DFT results

We ran HSE12s on ZrPdGeSi in Pmn21 and found that its average volume per atom is 16.4 Å³ per atom.
We ran PET-OMAD-S+D3(BJ) (machine-learned potential) on LiTiRhSn in F-43m and found that its average volume per atom is 14.5 Å³ per atom.
We ran r²SCAN on SrCa3Te2S2 in Cmmm (+1.5% biaxial strain in the (001) plane) and found that its average volume per atom is 29.8 Å³ per atom.
We ran PBEsol+D3(BJ) on GaBNAs in P-6m2 (remark: doubtful: it relaxed to a cell whose proportions differ from the given one's by over 8%) and found that its average volume per atom is 15.0 Å³ per atom.
When the rubidium magnesium cadmium fluoride Rb2MgCdF6 in Fm-3m is calculated with PET-MAD-S 1.6 (machine-learned potential), the average volume per atom is 15.1 Å³ per atom.
When AuIn2 in Fm-3m is calculated with r²SCAN-L, the average volume per atom is 24.7 Å³ per atom. When AuIn2 (Fm-3m) is measured, the volume is 22.91 Å³/atom (diffraction).
When BaSrCd4Ag2Zn2 in Amm2 is calculated with SOGGA, the average volume per atom is 23.6 Å³ per atom.
We ran r²SCAN+SOC on Ag2HgGeSe3Te in Cm (at 2 GPa) and found that its average volume per atom is 26.4 Å³ per atom.
We ran r²SCAN+SOC on Ba2Rh4Ge2AsP in Amm2 and found that its average volume per atom is 21.3 Å³ per atom.
We ran rVV10 on BiInSb2S6 in Cm (at 8 GPa) and found that its average volume per atom is 22.0 Å³ per atom.
When the tantalum aluminum carbide Ta2AlC in Cm is calculated with GGA-PBEsol, the average volume per atom is 14.1 Å³ per atom.
When the strontium nickel ruthenium germanide SrNiRuGe2 in I-4m2 (-1.5% biaxial strain in the (001) plane) is calculated with GGA-PBEsol, the average volume per atom is 17.8 Å³ per atom.